Computed values

PET-MAD-S 1.6 (machine-learned potential) predicts that ordered Mg<sub>0.5</sub>Zn<sub>0.5</sub>O (P-4m2, tetragonal) has a cell volume per atom of 11.8 Å³ per atom.
PBEsol predicts that AlB2-type ScB2 (P6/mmm) (-1% uniaxial strain along [1-100]) has a cell volume per atom of 9.7 Å³ per atom. Measurements on unstrained ScB2 (P6/mmm) find a volume of 10.08 Å³/atom (diffraction).
PBE predicts that InBPAs (R3m, rhombohedral) (under 5 GPa pressure) has a cell volume per atom of 17.1 Å³ per atom.
PBE gives BaPbPI (Pmm2) (at 1 GPa) a cell volume per atom of 46.1 Å³ per atom.
rev-vdW-DF2 gives AlB<sub>3</sub>N<sub>4</sub> (Imm2, orthorhombic) (under 3 GPa pressure) a cell volume per atom of 9.6 Å³ per atom.
PET-MAD-S 1.6+D3(BJ) (machine-learned potential) gives Br<sub>2</sub>Cl<sub>3</sub>F<sub>3</sub> (Cm, monoclinic) a cell volume per atom of 22.4 Å³ per atom.
LDA gives MnHg<sub>2</sub>Te<sub>3</sub> (Cm, monoclinic) a cell volume per atom of 31.1 Å³ per atom.
PBEsol predicts that EuGaAl<sub>3</sub> (I-4m2, tetragonal) (under biaxial strain of -2% in the (001) plane) has a cell volume per atom of 19.8 Å³ per atom.
PBE predicts that Al2PN (P-4m2) has a cell volume per atom of 15.1 Å³ per atom.
GFN1-xTB (tight binding) gives ordered AlP<sub>0.5</sub>As<sub>0.5</sub> (P3m1, trigonal) a cell volume per atom of 21.4 Å³ per atom.
PBEsol gives LaScIn2O6 (R32) a cell volume per atom of 13.2 Å³ per atom.
r2SCAN gives molybdenum (Mo) a cell volume per atom of 15.7 Å³ per atom. Measurements on it find a volume of 15.59 Å³/atom (diffraction).
PET-OMat-S (machine-learned potential) gives Zr<sub>2</sub>PtNi (P4/mmm, tetragonal) a cell volume per atom of 17.7 Å³ per atom.
PBE gives Ca<sub>2</sub>SbPO<sub>6</sub> (Fm-3m, cubic) (under 12 GPa pressure) a cell volume per atom of 11.4 Å³ per atom.
MACE-MPA-0 (machine-learned potential) gives AlBAs<sub>2</sub> (I2<sub>1</sub>2<sub>1</sub>2<sub>1</sub>, orthorhombic) (ε_[001] = -3%, uniaxial) a cell volume per atom of 18.3 Å³ per atom.
r2SCAN predicts that O3-sodium nickelate (R-3m, rhombohedral) has a cell volume per atom of 9.7 Å³ per atom. Measurements on NaNiO2 (C2/m) find a volume of 9.98 Å³/atom (diffraction).
rVV10 gives SnMgTiTe<sub>4</sub> (R3m, rhombohedral) a cell volume per atom of 30.5 Å³ per atom.
PET-MAD-S 1.6 (machine-learned potential) gives lithium zinc nitride (LiZnN) (P4/nmm, tetragonal) a cell volume per atom of 10.2 Å³ per atom. When LiZnN (F-43m) is measured, the volume is 9.67 Å³/atom (diffraction).
rigid-ion Morse (force field) gives ordered Sn<sub>0.25</sub>Ge<sub>0.75</sub>O<sub>2</sub> (Immm, orthorhombic) (ε_[010] = -2.4%, uniaxial) a cell volume per atom of 9.9 Å³ per atom.
PBE+D4 predicts that chalcopyrite MgSiN2 (I-42d) has a cell volume per atom of 10.7 Å³ per atom.
r2SCAN predicts that SrAl<sub>4</sub> (I4/mmm, tetragonal) has a cell volume per atom of 22.2 Å³ per atom.
LDA gives InGa<sub>2</sub>P<sub>3</sub> (P6<sub>3</sub>mc, hexagonal) a cell volume per atom of 21.4 Å³ per atom.
GFN1-xTB (tight binding) predicts that InB<sub>5</sub>P<sub>6</sub> (P-62m, hexagonal) has a cell volume per atom of 17.3 Å³ per atom.
LAK predicts that CsTlPb<sub>2</sub>F<sub>6</sub> (R3, rhombohedral) has a cell volume per atom of 21.1 Å³ per atom.